Fe7Ni5 (space group Pmm2) by SevenNet-l3i5 (machine-learned potential) => average volume per atom 11.3 Å^3/atom
PtPd2NiGe4 (space group Pm), +3% uniaxial strain along [001] by WC => average volume per atom 15.6 Å^3/atom
Sr3Ga2As4 (space group C2/c) by PBEsol => average volume per atom 26.5 Å^3/atom
Hf3TaBi2As2 (space group P3m1) by optB88-vdW => average volume per atom 22.5 Å^3/atom
tetragonal CuGaSnSe4 (space group I-4), -2% biaxial strain in the (001) plane by r²SCAN => average volume per atom 24.6 Å^3/atom
tetragonal Au4Ge (space group P4/nbm) by r²SCAN => average volume per atom 18.7 Å^3/atom
Ag4Cu5 (space group I4/mmm) by EAM (force field) (remark: doubtful: it relaxed to a cell whose proportions differ from the given one's by over 8%) => average volume per atom 14.6 Å^3/atom
trigonal Ba6IrO (space group P-31m) by r²SCAN+rVV10 => average volume per atom 46.7 Å^3/atom
monoclinic HfTi2N3 (space group C2/m), -1% biaxial strain in the (010) plane by LDA => average volume per atom 9.8 Å^3/atom
trigonal La2Au6Al (space group P-3m1) by LDA => average volume per atom 20.6 Å^3/atom
C3H6N2S (space group P21/c), at 0.5 GPa by rVV10 => average volume per atom 9.0 Å^3/atom; vs observed: C3H6N2S (P21/c) at ambient pressure: volume = 9.55 Å³/atom (120 K, diffraction)
orthorhombic Pb3ZnSSe3 (space group Amm2) by HSE06 => average volume per atom 28.1 Å^3/atom
Cd4ZnSe5 (space group I-4), -3.6% biaxial strain in the (001) plane by r²SCAN => average volume per atom 26.8 Å^3/atom
Fe8Si (space group I4/mmm), no spin by PBEsol => average volume per atom 10.0 Å^3/atom
tetragonal V3MoC4 (space group P4/mmm) by MACE-MPA-0 (machine-learned potential) => average volume per atom 9.4 Å^3/atom
orthorhombic N (space group Immm), at 3 GPa by PET-OMAD-S+D3(BJ) (machine-learned potential) => average volume per atom 15.3 Å^3/atom